Calculated properties

compound  symmetry  system  theory  remark  result  experiment
L12 ScIr3  Pm-3m  -  HSE06  -  elastic stiffness constant C44 197.5 GPa; Hill-averaged Poisson ratio 0.270; longitudinal sound velocity v_l (polycrystalline) 5.193 km s⁻¹; S-wave velocity of the polycrystalline material 2.913 km s⁻¹; Debye temperature from elastic constants 392.3 K  -
GaFeI6  Cm, no. 8  pressure: 2 GPa  HSE06+D3  -  maximum local spin moment 3.791 Bohr magnetons  -
ZnTa3N  Cmcm, no. 63  pressure: 2 GPa  PBEsol  -  density of electronic states g(E) within roughly 0.2 eV on either side of the Fermi level 0.398 states/eV per atom  -
BiNiPbF  P4/nmm, no. 129  uniaxially strained by +1.5% along [001]  PBEsol  doubtful: the k-mesh, or the interpolation on it, may be too coarse  density of electronic states g(E) within roughly 0.2 eV on either side of the Fermi level 0.610 states/eV per atom  -
HfMnCu2S4  I-42m, no. 121  biaxially strained by +2% in the (010) plane, cell otherwise fixed  r2SCAN+rVV10  -  average electron effective mass 1.19 mₑ  -
NiMo4Ta  P3m1, no. 156  -  PBEsol  -  density of electronic states g(E) within roughly 0.2 eV on either side of the Fermi level 1.119 states/eV per atom  -
zirconium tungstate (ZrW2O8)  P-3m1, no. 164  -  MACE-MPA-0+D3(BJ) (machine-learned potential)  without LO-TO splitting  highest optical phonon frequency at Γ 988 1/cm  ZrW2O8 (P213): highest zone-centre phonon = 1030 cm⁻¹ (powder, 298 K, Raman)
SnSb6Te10  R-3m, no. 166  -  r2SCAN+D3(BJ)  -  lattice parameter a 4.301 angstrom; unit-cell parameter c 103.8 angstrom; calculated density 6.363 g/cc; mean nearest-neighbour (NN) spacing 3.040 angstrom  -
C18H12N4  P-1, no. 2  pressure: 2 GPa  HSE06+D3  -  calculated band-gap energy 2.12 eV  -
Al3Ni2  I4/mmm, no. 139  -  HSE06  -  density of electronic states g(E) within roughly 0.2 eV on either side of the Fermi level 0.184 states/eV per atom  -
WNb2Hf2C5  R-3m, no. 166  -  r2SCAN  -  calculated density 11.38 g/cc; mean nearest-neighbour (NN) spacing 2.243 angstrom  -
IrAl2  Fm-3m  -2% uniaxial strain along [111]  HSE06  -  density of electronic states g(E) within roughly 0.2 eV on either side of the Fermi level 0.352 states/eV per atom; average band velocity magnitude at E_F 10.15 10⁵ m/s  -
CdSn4Se5  I4/m  -  PBEsol  -  lattice parameter a 9.295 angstrom; unit-cell parameter c 5.908 angstrom; calculated density 6.390 g/cc; mean nearest-neighbour (NN) spacing 2.872 angstrom; minimum first-shell coordination distance d_min of Sn 2.914 angstrom; distance from tin to the furthest atom in its first coordination sphere 3.079 angstrom  -
perovskite potassium nickel trifluoride  -  (001) plane strained biaxially by +1.5%  r2SCAN  -  maximum local spin moment 1.709 Bohr magnetons; strain-induced change in total energy 2.786 meV/atom; average in-plane stress (tensile positive) 2.709 GPa  unstrained KNiF3 (perovskite, Pm-3m): ordered moment = 2.2 μB (for Ni)
AlTa8P3  P422, no. 89  -  SevenNet-l3i5 (machine-learned potential)  -  G_Hill 69.70 GPa; aggregate Young's modulus Y (VRH) 188.6 GPa; elastic stiffness constant C11 302.3 GPa; elastic stiffness constant C12 172.0 GPa; elastic stiffness constant C13 181.3 GPa; elastic stiffness constant C33 255.0 GPa  -
CoTeBr  P3m1, no. 156  -  LDA  -  G_Hill 17.18 GPa; aggregate Young's modulus Y (VRH) 44.44 GPa; elastic stiffness constant C11 122.9 GPa; elastic stiffness constant C12 42.93 GPa; elastic stiffness constant C13 17.86 GPa  -